First-principles data

[HSE06 hybrid DFT] YPtSb (F-43m), (110) surface, 13.8 Å film: calculated lowest direct bandgap = 0.202 eV; vs measured: bulk YPtSb (F-43m): band gap = 0.16 eV (high-temperature resistivity)